{"formula": "ZrO2", "sg": "Pca21", "case": "-1% biaxial strain in the (001) plane", "xc": "LDA (VWN)", "calculated smallest direct gap [eV]": 3.868, "experiment": "unstrained ZrO2 (monoclinic, P21/c): smallest direct gap = 5.3 eV (electron energy loss spectroscopy)"}
{"formula": "rhombohedral SiC", "sg": "No. 166", "xc": "DFT-PBEsol", "calculated smallest direct gap [eV]": 1.701, "experiment": "SiC (3C, F-43m): smallest direct gap = 6.0 eV (298 K)"}
{"formula": "rutile TiO2", "case": "+3% uniaxial strain parallel to [001]", "xc": "DFT-HSE06", "calculated smallest direct gap [eV]": 3.344, "experiment": "unstrained TiO2 (rutile, P42/mnm): smallest direct gap = 3.2 eV"}
{"formula": "Ba2BiTaO6", "sg": "I4/m", "case": "-1.2% uniaxial strain along [001]", "xc": "HSE06@PBE", "calculated smallest direct gap [eV]": 3.743, "experiment": "Ba2BiTaO6 (R-3): band gap = 3.2 eV (film, 40 nm, optical absorption)"}
{"formula": "zinc-blende InP", "sg": "F-43m", "case": "+2.4% biaxial strain in the (001) plane", "xc": "DFT-r2SCAN", "calculated smallest direct gap [eV]": 0.814, "experiment": "unstrained InP (sphalerite, F-43m): band gap = 1.35 eV (at Γ)"}
{"formula": "rhombohedral PbSiC2", "sg": "No. 160", "case": "(0001) plane strained biaxially by -2%", "xc": "DFT-PBE", "calculated smallest direct gap [eV]": 0.537}
{"formula": "trigonal HgPbSe2", "sg": "No. 156", "xc": "GW (G₀W₀@PBE)", "calculated smallest direct gap [eV]": 0.932}
{"formula": "orthorhombic AlSc2N3", "sg": "No. 71", "xc": "PBE0", "calculated smallest direct gap [eV]": 3.631}